{"formula": "Heusler ScCo2Sn", "case": "(001)-plane biaxial strain: +3%", "xc": "HSE06", "remark": "doubtful", "volume per atom [A^3/atom]": 16.8, "measured": "unstrained ScCo2Sn (Fm-3m): volume = 14.81 Å³/atom (diffraction)"}
{"formula": "Ga1 Ir1", "sg": "P6_3/mmc", "xc": "MS1", "volume per atom [A^3/atom]": 15.6, "measured": "Ga1 Ir1 (Pm-3m): volume = 13.55 Å³/atom (diffraction)"}